DFT results

Task: estimate the DFT-PBEsol result for Pt replacing Co in AlCo (P-6m2) (site fraction 1/18) (remark: doubtful).
Answer: net spin magnetic moment per cell 8.887 Bohr magnetons

Q: What does PET-MAD-S 1.6+D3(BJ) (machine-learned potential) give for Sn replacing Ga (next to 1 As and 3 Sb) in ordered Ga0.4Al0.6As0.8Sb0.2 (Cm) (site fraction 1/6)?
A: The energy of substitution is 0.90 eV.

Task: estimate the DFT-PBEsol result for B replacing C (site 1 of 2) in Si3CGe2 (Cm) (site fraction 1/6).
Answer: energy of substitution -0.61 eV

Q: What does SevenNet-0 (machine-learned potential) give for a neutral Ga-on-Sc antisite in ScCu2GaO4 (P-3m1) (32-atom cell, from the pure elements)?
A: The defect formation energy is 4.14 eV.

Q: What does HSE06@PBE give for the (100) surface of HfO2 (Pca21) (5.2 Å film)?
A: The calculated Eg is 5.92 eV.
As measured, bulk HfO2 (phase not stated) has a band gap of 5.9 eV.

Task: estimate the RPBE result for ScGaAlN3(010) (Imm2) (8.7 Å thick).
Answer: electron affinity χ 2.31 eV

Q: What does DFT-r2SCAN give for a neutral Si vacancy (site 1 of 2) in Nb2Si3C5 (Cm) (30-atom cell, from the pure elements)?
A: The defect formation energy is 2.58 eV.

Task: estimate the DFT-PBEsol result for Bi replacing Mo in TiNb2MoN4 (P-6m2) (site fraction 1/4) (remark: doubtful: it includes the strain energy of another functional's geometry).
Answer: energy of substitution 7.04 eV

Q: What does DFT-PBEsol give for the (11-20) surface of SnGeTe2 (R3m) (8.6 Å film)?
A: The calculated Eg is 0.45 eV.

Q: What does MACE-MPA-0 (machine-learned potential) give for ordered Zn0.5Cd0.5Ge0.5Si0.5O3 (R3)?
A: The θD from elastic constants is 423.2 K.

Task: estimate the DFT-PBEsol result for Ba4ZrSnTi2O12 (Pmm2).
Answer: mean bond length at the Zr site for 6-fold coordination 2.074 Å

Task: estimate the HSE06@PBE result for Be3ZnSTeSe2(010) (Cm) (3.8 Å thick).
Answer: electron affinity χ 3.45 eV

Task: estimate the DFT-r2SCAN result for B replacing C in MgZrInC (P-6m2) (site fraction 1/8).
Answer: a 3.396 Å, unit cell dimension c 14.90 Å, average of the 6 shortest interatomic distances from the doping site 2.318 Å and lattice volume change on a per-atom basis 1.202 %

Q: What does PBE0@PBE give for the (100) surface of beta-Ga2O3 (C2/m) (6.1 Å film)?
A: The E_vac − E_VBM is 8.78 eV.

Task: estimate the PET-MAD-S 1.6 (machine-learned potential) result for Ca3Ag3AsP2 (P-62m).
Answer: elastic constant C44 44.36 GPa, maximum phonon frequency at Γ (simulation cell) 259.3 cm⁻¹, enthalpy of mixing ΔH_mix from the P-62m end members CaAgP and CaAgAs -1.142 meV atom⁻¹, Poisson's ratio (Voigt–Reuss–Hill average) 0.248, vL (polycrystal) 4.867 km s⁻¹ and vt (polycrystal) 2.818 km s⁻¹

Task: estimate the DFT-HSE06 result for the (11-20) surface of Al2NP (P3m1) (7.0 Å film).
Answer: electron affinity χ 3.35 eV

Task: estimate the HSEsol result for beta-Sn3N4(0001) (3.5 Å thick).
Answer: E_vac − E_VBM 6.90 eV
Measurements on Sn3N4 (Fd-3m) find an ionisation energy of 5.9 eV (film).

Task: estimate the DFT-PBE result for 1T-RhTe2(10-10) (10.2 Å thick) (remark: doubtful).
Answer: electronic DOS in a window of about ±0.2 eV centered on the Fermi energy 0.465 states/eV per atom

Q: What does DFT-PBEsol give for AuLiGa (F-43m)?
A: The a is 6.009 Å, the calculated density is 8.375 g/cm3, the average nearest-neighbor distance is 2.602 Å and the minimum nearest-neighbour distance is 2.602 Å.

Task: estimate the DFT (LDA) result for a neutral Si vacancy (site 3 of 8) in GeSi2 (P3m1) (36-atom cell, Si-rich).
Answer: defect formation energy 2.76 eV

Q: What does DFT-r2SCAN give for MoRu (P-6m2)?
A: The electronic DOS in a window of about ±0.2 eV centered on the Fermi energy is 0.843 states/eV per atom and the average electron speed at the Fermi level is 5.299 10⁵ m/s.

Task: estimate the DFT-PBE result for In substituting for Mg in orthorhombic MgGeN2 (Pna21) (1 in 8) (remark: doubtful: it includes the strain energy of another functional's geometry).
Answer: energy of substitution 3.49 eV

Q: What does DFT-r2SCAN give for Ag2Cu2Al(11-20) (R3m) (5.6 Å thick)?
A: The work function φ is 4.16 eV.

Q: What does HSE06@PBE give for monoclinic ZrO2(001) (P2_1/c) (5.3 Å thick)?
A: The calculated Eg is 5.82 eV.
In experiments on bulk ZrO2 (P21/c), the band gap is 5.5 eV.